Calculated properties

| compound | symmetry | system | theory | remark | result | experimental value |
|---|---|---|---|---|---|---|
| Co3YB2 | P6/mmm, No. 191 | ISPIN = 1 | DFT (r2SCAN) | - | V/N 10.7 Å³ per atom | Co3YB2 (P6/mmm): volume 11.11 Å³/atom (diffraction) |
| Ag3LiO2 | Ibam, No. 72 | (110) face | DFT (r2SCAN) | - | surface energy per unit area 0.63 J/m2 | - |
| cotunnite-type CaH2 | Pnma, No. 62 | - | r2SCAN+rVV10 | - | modulus of rigidity (G) 36 GPa; E-modulus 88 GPa | - |
| Cd2Nb2O7 | Fd-3m | - | the RPA on formation and cohesion (on r2SCAN's orbitals) | - | cohesive energy E_coh from ACFDT-RPA 5.28 eV atom⁻¹; E_f (RPA) -2.26 eV atom⁻¹ | - |
| FeSm2Ge4 | Amm2, No. 38 | (113) face | DFT (r2SCAN) | - | surface energy per unit area 1.07 J/m2 | - |
| Ta3ZrLaO11 | P6322, No. 182 | start: HSE06 | G0W0@HSE06 | - | minimum direct G0W0 band gap (HSE06 starting point) 6.13 eV; difference between the lowest direct and fundamental band gaps (E_dir − Eg) from G₀W₀ on top of HSE06 0.08 eV | - |
| Ba4OCl6 | P63mc, No. 186 | - | DFT (r2SCAN) | - | bulk modulus B 33 GPa | - |
| AlCo2Fe2 | R-3m, No. 166 | - | DFT (r2SCAN) | - | bulk modulus B 175 GPa | - |
| ordered AgAlTe1.5S0.5 | C2, No. 5 | - | DFT (r2SCAN) | - | ρ_calc 5.07 g/cm³; formation energy with respect to competing phases 31 meV/atom; cohesive energy 3.37 eV atom⁻¹ | - |
| AgAlS2O8 | C2/m, No. 12 | - | r2SCAN+rVV10 | - | modulus of rigidity (G) 35 GPa; E-modulus 88 GPa | - |
| Co8N | Fm-3m, No. 225 | - | DFT (r2SCAN) | not an altermagnet | maximum spin polarization of the current over all directions 0.00 %; largest altermagnetic band splitting 0.00 eV; average altermagnetic spin splitting 0.000 eV | - |
| hexagonal Laves phase Al2Hf | - | - | DFT (r2SCAN) | - | ρ_calc 7.56 g/cm³; formation energy with respect to competing phases -52 meV/atom; cohesive energy 5.06 eV atom⁻¹; electronic DOS g(EF) 0.28 per eV per atom | density 7.532 g/cm³ (X-ray) |
| SrNaPS4 | P21/m, No. 11 | (011) face | r2SCAN+rVV10 | - | surface energy per unit area 0.27 J/m2 | - |
| Ti3Ba3O8 | C2/m, No. 12 | - | DFT (r2SCAN) | - | ρ_calc 5.80 g/cm³; formation energy with respect to competing phases 29 meV/atom; cohesive energy 6.30 eV atom⁻¹; electronic DOS g(EF) 0.19 per eV per atom | - |
| cubic antiperovskite Ca3SbN | - | - | hybrid DFT (HSE06) | - | computed direct band gap 1.10 eV | - |
| V2F7 | C2/c | - | r2SCAN+U | - | computed electronic band gap 1.41 eV | - |